SCC-DFTB+LJ (tight binding) gives n-butane (C4H10) (at 3 GPa) (remark: doubtful) a CBM effective mass of 1.02 m_0.
r²SCAN predicts that Rh3MnAs4 (Pm) has a DOS near EF (about ±0.2 eV) of 0.494 states/eV per atom, a DOS spin polarization near EF of -9.38 %, a Voigt–Reuss–Hill shear modulus of 56.84 GPa, a Hill-averaged Young's modulus of 146.9 GPa, a largest local magnetic moment (spin contribution) of 3.423 μ_B and a Poisson's ratio (Hill) of 0.292.
MS2 predicts that CdGaAlSe3Te (P1) (remark: doubtful: it includes the strain energy of another functional's geometry) has a heat of formation of -0.66 eV per atom.
SCAN0 gives TlSbSe (Cm) a theoretical band gap Eg of 0.92 eV.
SOGGA predicts that NbPt3S8 (C2/m) (remark: doubtful: it includes the strain energy of another functional's geometry) has a heat of formation of -0.50 eV per atom.
vdW-DF3-opt2 gives Pb2Ti2O5 (P4/mmm) a DOS near EF (about ±0.2 eV) of 0.339 states/eV per atom.
r²SCAN predicts that Rb2UF6 (P-62m) (remark: doubtful) has a lowest optical phonon frequency at Γ (imaginary shown as negative) of 55.83 cm^-1.
PBEsol gives ScNiNS (P4/mmm) a 589 nm reflectivity of 41.62 %, a refractive index n (λ = 589 nm) of 1.497, a k at 589 nm of 2.006, a refractive index n (λ = 193 nm) of 1.726 and a k at 193 nm of 1.558.
EDIP (force field) gives 21R-SiC (R3m) (at 2 GPa) a cell volume per atom of 10.3 Å^3/atom. In experiments on SiC (P3m1) at ambient pressure, the volume is 10.35 Å³/atom (diffraction).
PBE0 gives YLiO2 (P63/mmc) a theoretical band gap Eg of 5.62 eV.
r2SCAN0 predicts that C12H4Br4O2 (P21/c) has a theoretical band gap Eg of 2.21 eV.
PET-OMAD-S (machine-learned potential) predicts that Nb3CAs (Cmcm) has a lowest optical phonon frequency at Γ (imaginary shown as negative) of 89.52 cm^-1.
PBEsol predicts that ScTiAg4 (P4/mmm) (in the ScTiCu4 lattice) has a net magnetic moment μ of 0.07 μ_B/atom.
PET-OMat-S (machine-learned potential) predicts that Zr4RhFe (I422) has a cell volume per atom of 19.4 Å^3/atom.
DD-RSH-CAM predicts that Ba2BiTaO6 (R-3) (at 6 GPa) has a theoretical direct band gap of 4.069 eV and a median energy of optical transitions of 9.014 eV. Measurements on Ba2BiTaO6 (R-3) find a band gap of 3.2 eV (film, 40 nm, optical absorption).
LDA predicts that TaZrCN (R-3m) has a DOS near EF (about ±0.2 eV) of 0.298 states/eV per atom.